According to r²SCAN+rVV10, Mn₄ZrFe₅ [No. 123] (at 6 GPa) has an average volume per atom of 12.1 Å³ per atom.

At the Stillinger-Weber (force field) level, ZnTe [No. 181] (remark: doubtful: it relaxed to a cell whose proportions differ from the given one's by over 8%) shows an average volume per atom of 26.8 Å³ per atom. As measured, ZnTe (F-43m) has a volume of 28.08 Å³/atom (diffraction).

According to SCAN+rVV10, Ta₂Cr₃C₂N₃ [No. 156] (-0.75% biaxial strain in the (0001) plane) has an average volume per atom of 9.1 Å³ per atom.

At the SevenNet-0 (machine-learned potential) level, Mg2ZrTiO6 [R3] (+1% biaxial strain in the (11-20) plane) shows an average volume per atom of 11.4 Å³ per atom.

According to HSE06, Cu4ZnCdSn2S8 [C2] has an average volume per atom of 20.9 Å³ per atom.

At the PBEsol level, Y2VAsO8 [I-4] shows an average volume per atom of 11.6 Å³ per atom.

According to MACE-MPA-0 (machine-learned potential), Gd₆CoTe₂ [No. 189] (-3% uniaxial strain along [0001]) has an average volume per atom of 26.8 Å³ per atom.

At the HISS level, Zr2NbRh2 [Immm] shows an average volume per atom of 18.6 Å³ per atom.

At the PBEsol level, MgPt₄Ag [No. 216] shows an average volume per atom of 16.8 Å³ per atom.

At the CHGNet 0.3.0 (machine-learned potential) level, Nb₃W₃Ga₂ [No. 155] (+1.5% biaxial strain in the (11-20) plane) shows an average volume per atom of 16.9 Å³ per atom.

At the PET-OMAD-S+D3(BJ) (machine-learned potential) level, S [Pnnm] (+1.6% biaxial strain in the (010) plane) shows an average volume per atom of 23.1 Å³ per atom. As measured, unstrained S (Pnnm) has a volume of 26.05 Å³/atom (diffraction).

At the WC level, CuIn2Bi [R3m] shows an average volume per atom of 24.4 Å³ per atom.

At the HSE06 level, Au₄Mg₃ [No. 71] shows an average volume per atom of 17.7 Å³ per atom.

At the r²SCAN level, AgCu2AsSe4 [P-42m] (remark: doubtful: it relaxed to a cell whose proportions differ from the given one's by over 8%) shows an average volume per atom of 21.7 Å³ per atom.

According to r²SCAN, Hf₃Rh₄Ni [No. 123] has an average volume per atom of 15.8 Å³ per atom.

According to optPBE-vdW, In2Ga3As3Sb2 [R3m] (+1.5% uniaxial strain along [0001]) has an average volume per atom of 29.3 Å³ per atom.

According to WC, RbNaMnH₆ [No. 216] has an average volume per atom of 14.1 Å³ per atom.

At the r²SCAN level, YLuN₂ [No. 164] shows an average volume per atom of 14.0 Å³ per atom.

According to LDA, β-cristobalite SiO₂ [No. 122] has an average volume per atom of 13.0 Å³ per atom. In the lab, SiO2 (P3221) shows a volume of 12.56 Å³/atom (diffraction).

At the PBEsol level, HfTiZr₂O₂ [No. 8] shows an average volume per atom of 14.6 Å³ per atom.

According to r²SCAN, Ru₂N [No. 141] has an average volume per atom of 11.3 Å³ per atom.

At the BEEF-vdW level, CdTl₄P₄Se [No. 160] shows an average volume per atom of 29.6 Å³ per atom.

At the MACE-MPA-0 (machine-learned potential) level, LuInC₃N₆ [No. 146] shows an average volume per atom of 14.9 Å³ per atom.

At the LDA level, IrCoZnGa [No. 216] shows an average volume per atom of 12.3 Å³ per atom.

At the HSE06 level, TiNiSi₃ [No. 65] shows an average volume per atom of 14.0 Å³ per atom.

According to PBEsol, Mn₄Pt₂CuAg [No. 21] has an average volume per atom of 13.6 Å³ per atom.

According to PET-OMat-S (machine-learned potential), Ag3TaSSe3 [R3m] (+1% biaxial strain in the (11-20) plane) has an average volume per atom of 30.6 Å³ per atom.

According to PBEsol, Sr₂Ca₂Sb₂S [No. 139] has an average volume per atom of 32.0 Å³ per atom.

According to r²SCAN, CuSiBiS [R3m] has an average volume per atom of 23.2 Å³ per atom.

According to PBEsol, MgCd₃S₂Se₂ [No. 160] has an average volume per atom of 25.9 Å³ per atom.

At the SevenNet-l3i5 (machine-learned potential) level, InAl3PSb3 [R3m] shows an average volume per atom of 29.4 Å³ per atom.

At the r²SCAN level, Hf₂InGe [No. 123] shows an average volume per atom of 19.7 Å³ per atom.